* CuPt-ordered InGaSb2 [R3m, no. 160]: LDA (VWN) average DOS within approximately ±0.2 eV of the Fermi level 0.033 states/eV per atom
* potassium bismuth hafnium oxide (KBiHf2O6) [Pmm2, no. 25], +3% uniaxial strain along [100]: HSE06@PBE calculated E_gap 4.73 eV
* cubic lanthanum dihydride, +1.5% uniaxial strain along [001], other dimensions held: DFT-PBEsol (remark: without LO-TO splitting) highest-frequency Γ mode without LO–TO splitting 949 cm-1
* La-Y-Rh-Sn compound LaYRh6Sn4 [P6/mmm, no. 191]: PET-OMat-S (machine-learned potential) VRH shear modulus G 61.96 GPa, E_Hill 159.4 GPa, elastic stiffness constant C11 186.7 GPa, elastic stiffness constant C12 65.59 GPa, elastic stiffness constant C13 91.95 GPa, elastic stiffness constant C33 276.3 GPa
* Te3MoO12 [Im-3m, no. 229]: DFT-PBE effective mass of electrons 0.31 m₀
* MgFeClBr3, 2D form: WC average DOS within approximately ±0.2 eV of the Fermi level 0.645 states/eV per atom, spin polarization around the Fermi energy -100 %, maximum site-projected spin moment 3.424 μ_B
* GeBiGaSe4 [I-4m2, no. 119]: DFT (LDA) volume per atom 23.6 A^3/atom
* Mo3ReS8 [Imm2], +1.5% biaxial strain in the (010) plane, other dimensions held: GFN1-xTB (tight binding) (remark: doubtful: it relaxed to a cell whose proportions differ from the given one's by over 8%) average DOS within approximately ±0.4 eV of the Fermi level 0.232 states/eV per atom, E_strain 4.428 meV/atom, mean in-plane stress σ_∥ (positive = tensile) 2.636 GPa
* Li3Ga3NbO8 [R-3m]: MACE-MPA-0 (machine-learned potential) (remark: without LO-TO splitting) highest-frequency Γ mode without LO–TO splitting 599 cm-1
* zinc tin oxide (ZnSnO2) [P4mm, no. 99]: rSCAN calculated E_gap 1.86 eV
* Sc2O3 [R-3]: DFT-r2SCAN volume per atom 12.3 A^3/atom; vs lab value: Sc2O3 (Ia-3): volume = 11.80 Å³/atom (diffraction)
* cubic perovskite potassium trifluoronickelate, +0.75% biaxial strain in the (001) plane: DFT-PBE (remark: not the ground state) density 3.774 g/cm3, mean distance to the closest neighbouring atom 2.207 angstrom, minimum first-shell distance around Ni 2.025 angstrom, longest Ni–X distance (X = first-shell neighbor) 2.050 angstrom, strain perpendicular to the (001) plane -0.464 %; vs lab value: unstrained KNiF3 (perovskite, Pm-3m): density = 3.978 g/cm³ (298 K, X-ray density, X-ray powder diffraction)
* wurtzite gallium monoarsenide: DFT-PBEsol (remark: without LO-TO splitting) highest-frequency Γ mode without LO–TO splitting 264 cm-1; vs lab value: GaAs (P63mc): highest zone-centre phonon = 267 cm⁻¹ (nanostructure, Raman scattering at room temperature)
* ZrSi5N8 [Pm], on the lattice of GeSi5N8: DFT-PBEsol orientationally averaged effective hole mass (harmonic average) 1.176 m₀
* NiCo2Ge [Fm-3m]: WC total magnetic moment per atom 0.54 Bohr magnetons per atom
* lead(II) titanate [R3m, no. 160]: DFT-r2SCAN volume per atom 12.5 A^3/atom; vs lab value: PbTiO3 (P4mm): volume = 12.67 Å³/atom (158 K, diffraction)